Calculated properties

WPd3 in I4/mmm (-1% strain applied along the [110] axis) was studied in EAM (force field), where its average volume per atom equals 15.7 A^3/atom.
Si3As4 in Fd-3m was studied in r²SCAN, where its average volume per atom equals 19.8 A^3/atom.
Within rev-vdW-DF2, Ga4NP2Bi in Pmm2 is found to have an average volume per atom of 20.6 A^3/atom.
Within SevenNet-l3i5 (machine-learned potential), Ta2WNbP4 in P-6m2 is found to have an average volume per atom of 15.6 A^3/atom.
Ba2Sb2O5 in P21/c was studied in r²SCAN, where its average volume per atom equals 18.0 A^3/atom.
VNi5 in C2/m was studied in HSE, where its average volume per atom equals 10.7 A^3/atom.
CsAcSe2 in P63/mmc was studied in TPSS, where its average volume per atom equals 39.1 A^3/atom.
Sc2InAlN4 in C2/m was studied in PET-OMat-S (machine-learned potential), where its average volume per atom equals 11.2 A^3/atom.
RbK4AuP2 in R-3m was studied in vdW-DF-cx, where its average volume per atom equals 30.2 A^3/atom.
Y2CoNiIn4 in Amm2 was studied in r²SCAN, where its average volume per atom equals 20.6 A^3/atom.
Within r²SCAN, ordered Al0.4In0.2Ga0.4As in Cm (+1.2% equibiaxial strain in (010)) is found to have an average volume per atom of 24.3 A^3/atom.
ordered Cd0.2Mg0.8S0.8Se0.2 in I-4m2 (-3% equibiaxial strain in (110)) was studied in PBEsol+D3, where its average volume per atom equals 23.0 A^3/atom.
Within HISS, AgZn2InO4 in I-42m is found to have an average volume per atom of 13.6 A^3/atom.
Within GGA-PBEsol, Mg3SeO2 in Cmc21 is found to have an average volume per atom of 15.2 A^3/atom.
CaGa2B2O7 in R32 was studied in HSE, where its average volume per atom equals 13.8 A^3/atom.
ScYN2 in Pmmm was studied in PET-OMAD-S (machine-learned potential), where its average volume per atom equals 12.7 A^3/atom.
As measured, LiCl (Fm-3m) has a volume of 17.00 Å³/atom (diffraction). Within PET-OMat-S (machine-learned potential), LiCl in P63mc is found to have an average volume per atom of 20.9 A^3/atom.
ordered SrS0.5Se0.5 in R3m was studied in WC, where its average volume per atom equals 28.6 A^3/atom.
When ZnS (P63mc) is measured, the volume is 19.81 Å³/atom (diffraction). Within PET-OMat-S+D3(BJ) (machine-learned potential), ZnS in R-3m is found to have an average volume per atom of 19.8 A^3/atom.
Experiment gives KSi (P-43n) a volume of 31.40 Å³/atom (293 K, diffraction). KSi in P3m1 was studied in vdW-DF-cx, where its average volume per atom equals 33.3 A^3/atom.
In2GaAl3As6 in P31m was studied in r²SCAN, where its average volume per atom equals 24.6 A^3/atom.
AgMgBi in F-43m (at 3 GPa) was studied in GGA-PBEsol, where its average volume per atom equals 23.3 A^3/atom.
Within r²SCAN, Al4N3P in Pm is found to have an average volume per atom of 12.4 A^3/atom.
MoPt8 in I4/mmm was studied in r²SCAN+SOC, where its average volume per atom equals 15.2 A^3/atom.
Within r²SCAN+D3(BJ)-ATM+SOC, CsLaSeTe in R3m is found to have an average volume per atom of 39.4 A^3/atom.
LaTiPt2Zn in I-4m2 was studied in HSE, where its average volume per atom equals 19.9 A^3/atom.
Experiment gives unstrained NiGe (Pnma) a volume of 13.40 Å³/atom (diffraction). NiGe in P4/nmm (-1.5% equibiaxial strain in (110)) was studied in r²SCAN, where its average volume per atom equals 12.7 A^3/atom.
In3AlNP3 in Cm was studied in r²SCAN, where its average volume per atom equals 21.2 A^3/atom.
CoCN2 in P63/mmc was studied in AM05, where its average volume per atom equals 8.5 A^3/atom.
Within GGA-PBEsol, Li2GeSSe2 in Cmc21 is found to have an average volume per atom of 22.3 A^3/atom.
Within r²SCAN+D3(BJ), Hf2PtSeS3Te2 in Cm is found to have an average volume per atom of 24.2 A^3/atom.
In experiments on YTaO4 (P2/c), the volume is 12.21 Å³/atom (diffraction). Within SevenNet-l3i5 (machine-learned potential), YTaO4 in Cmc21 is found to have an average volume per atom of 13.6 A^3/atom.